Computed values

We ran r2SCANh on InGa2Al2As5 in R3m and found that its calculated widest gap near the Fermi level is 1.365 eV and its calculated gap between filled and empty levels is 1.365 eV.
When a neutral missing Sb atom (next to 3 Se and 3 Te) in Bi2Sb2SeTe5 in Cm, #8 (simulation box of 30 atoms) is calculated with PBE+D3(BJ), the calculated widest gap near the Fermi level is 0.462 eV and the calculated gap between filled and empty levels is 0.000 eV.
When a neutral La vacancy in RbLaS2 in R-3m (28-atom cell) is calculated with PBE0, the calculated widest gap near the Fermi level is 2.361 eV, the calculated gap between filled and empty levels is 1.710 eV, the net spin moment of the cell is 3 μB and the largest spin moment on one atom is 0.342 μB. In experiments on RbLaS2 (R-3m), the band gap is 3.84 eV (doped, band edge in photoluminescence excitation).
When a substitutional Zn impurity at the Ga site (site 2 of 2) in Al2GaP3 in Cm, #8 (25% Zn doping) is calculated with SCAN, the calculated widest gap near the Fermi level is 1.879 eV and the calculated gap between filled and empty levels is 0.000 eV.
When N substituting for O (next to 4 Y) in LaYO3 in P-3m1 (5.56% N) is calculated with GGA-PBEsol, the calculated widest gap near the Fermi level is 3.242 eV and the calculated gap between filled and empty levels is 0.297 eV.
When S substituting for P (next to 1 Al and 3 In) in InAlPAs in R3m (1 in 8) is calculated with GGA-PBEsol (remark: doubtful), the calculated widest gap near the Fermi level is 0.392 eV.
We ran SCAN on a neutral missing Al atom (next to 1 N and 3 O) in Al3NO3 in R-3m, #166 (simulation box of 28 atoms) and found that its calculated widest gap near the Fermi level is 2.694 eV and its calculated gap between filled and empty levels is 0.000 eV.
We ran GGA-PBEsol on Sn2GeSiO8 in Pm, #6 and found that its calculated widest gap near the Fermi level is 1.188 eV and its calculated gap between filled and empty levels is 1.188 eV.
When MoWSe3Te in P3m1, #156 is calculated with HSE06@PBE, the calculated widest gap near the Fermi level is 0.929 eV and the calculated gap between filled and empty levels is 0.929 eV.
When Cd2SSe in Cm is calculated with GGA-PBEsol, the calculated widest gap near the Fermi level is 0.675 eV and the calculated gap between filled and empty levels is 0.675 eV.
When Ge substituting for N in CuAu-ordered AlGaN2 in P-4m2 (1 in 16) is calculated with WC, the calculated widest gap near the Fermi level is 0.971 eV and the calculated gap between filled and empty levels is 0.000 eV.
We ran WC on a neutral missing N atom (next to 3 Ge) in ordered Ge1.5Si1.5N4 in R3, #146 (simulation box of 28 atoms) and found that its calculated widest gap near the Fermi level is 1.555 eV and its calculated gap between filled and empty levels is 0.000 eV.
When neutral interstitial Al in aluminium arsenide (simulation box of 54 atoms) is calculated with r2SCAN0, the calculated widest gap near the Fermi level is 1.106 eV, the calculated gap between filled and empty levels is 0.844 eV and the largest spin moment on one atom is 0.026 μB. As measured, undoped AlAs (F-43m) has a band gap of 2.16 eV.
We ran GGA-PBEsol on a substitutional Se impurity at the P site in Ca3PCl3 perovskite (1 of 4 replaced) and found that its calculated widest gap near the Fermi level is 1.875 eV and its calculated gap between filled and empty levels is 0.000 eV.
We ran HSE06@PBE on Mg2Pb2SSe3 in P1 and found that its calculated widest gap near the Fermi level is 1.313 eV and its calculated gap between filled and empty levels is 1.313 eV.
We ran PBE+D3(BJ) on a substitutional Te impurity at the I site (site 1 of 3) in Mg2Cs2Br3I3 in Pm, #6 (16.7% Te doping) and found that its calculated widest gap near the Fermi level is 2.650 eV and its calculated gap between filled and empty levels is 0.000 eV.
We ran HSE on a substitutional Te impurity at the S site (site 1 of 4) in CrKAs2S7 in C2, #5 (1 of 21 replaced) and found that its calculated widest gap near the Fermi level is 2.033 eV, its calculated gap between filled and empty levels is 2.033 eV, its net spin moment of the cell is 9 μB and its largest spin moment on one atom is 2.946 μB.
We ran PBEsol0 on a substitutional S impurity at the I site in Na3Cl2I in P-3m1, #164 (1 of 4 replaced) and found that its calculated widest gap near the Fermi level is 3.202 eV, its calculated gap between filled and empty levels is 0.000 eV and its largest spin moment on one atom is 0.479 μB.
We ran r2SCAN+D4 on Zn4Se2STe in Pm, #6 and found that its calculated widest gap near the Fermi level is 1.329 eV and its calculated gap between filled and empty levels is 1.329 eV.
We ran GGA-PBE on a neutral H interstitial defect in AlGa2InO6 in R3, #146 (simulation box of 40 atoms) and found that its calculated widest gap near the Fermi level is 2.284 eV and its calculated gap between filled and empty levels is 0.000 eV.
When a neutral Se antisite on the S site in MoSSe in P-6m2, #187 (simulation box of 24 atoms) is calculated with HSE06@PBE, the calculated widest gap near the Fermi level is 1.177 eV and the calculated gap between filled and empty levels is 1.177 eV. As measured, MoSSe (P3m1) has a band gap of 1.96 eV (film, 1 layer, 13 K, scanning tunnelling spectroscopy).
When a substitutional Bi impurity at the Si site in silicon(IV) oxide in R32, #155 (1 of 9 replaced) is calculated with HSE06@PBE, the calculated widest gap near the Fermi level is 3.553 eV, the calculated gap between filled and empty levels is 1.427 eV, the net spin moment of the cell is 1 μB and the largest spin moment on one atom is 0.130 μB. As measured, undoped SiO2 (amorphous, fused silica) has a band gap of 9.0 eV (298 K).
When a neutral N vacancy in willemite-II Si3N4 in I-43d (28-atom cell) is calculated with HSE06+D3(BJ), the calculated widest gap near the Fermi level is 2.463 eV, the calculated gap between filled and empty levels is 0.000 eV, the net spin moment of the cell is 1 μB and the largest spin moment on one atom is 0.097 μB. Experiment gives undoped Si3N4 (amorphous) a band gap of 5.0 eV (stoichiometric).
When NbTaY2O8 in C2, #5 is calculated with HSE06@PBE, the calculated widest gap near the Fermi level is 5.689 eV and the calculated gap between filled and empty levels is 5.689 eV.
We ran mBJ on N substituting for O (site 3 of 4) in SnSiO4 in Pc (12.5% N) and found that its calculated widest gap near the Fermi level is 4.747 eV and its calculated gap between filled and empty levels is 4.747 eV.
When a substitutional Sc impurity at the Mo site in 2H-moly disulfide (biaxial ε∥ = +0.75% on (0001), doping level 1/8) is calculated with GGA-PBE, the calculated widest gap near the Fermi level is 0.444 eV and the calculated gap between filled and empty levels is 0.000 eV.
We ran r2SCANh on KBiS2 in R-3m and found that its calculated widest gap near the Fermi level is 2.334 eV and its calculated gap between filled and empty levels is 2.334 eV. In the lab, KBiS2 (R-3m) shows a band gap of 1.55 eV (powder, diffuse reflectance).
When InGaAs2 in P3m1 is calculated with HSE, the calculated widest gap near the Fermi level is 0.301 eV and the calculated gap between filled and empty levels is 0.301 eV. In the lab, Ga0.5In0.5As (alloy, F-43m) shows a band gap of 0.75 eV.
We ran r²SCAN on a substitutional Cd impurity at the In site in ordered Sc0.6In0.4N in C2/m, #12 (1 of 6 replaced) and found that its calculated widest gap near the Fermi level is 2.043 eV and its calculated gap between filled and empty levels is 0.000 eV.
We ran PBE+D3(BJ) on 1T-HfS2 in P-3m1 and found that its calculated widest gap near the Fermi level is 0.863 eV and its calculated gap between filled and empty levels is 0.863 eV. As measured, HfS2 (P-3m1) has a band gap of 1.9 eV.
When a substitutional N impurity at the O site in rutile germanium(IV) oxide in P42/mnm, #136 (1 of 16 replaced) is calculated with HSE06@PBE, the calculated widest gap near the Fermi level is 2.791 eV, the calculated gap between filled and empty levels is 2.791 eV, the net spin moment of the cell is 1 μB and the largest spin moment on one atom is 0.304 μB. In the lab, undoped GeO2 (rutile, P42/mnm) shows a band gap of 4.68 eV.
We ran PBEsol0 on a neutral missing Ga atom (next to 2 As and 2 P) in Ga3In2P2As3 in Cm, #8 (simulation box of 30 atoms) and found that its calculated widest gap near the Fermi level is 0.682 eV, its calculated gap between filled and empty levels is 0.556 eV and its largest spin moment on one atom is 0.214 μB.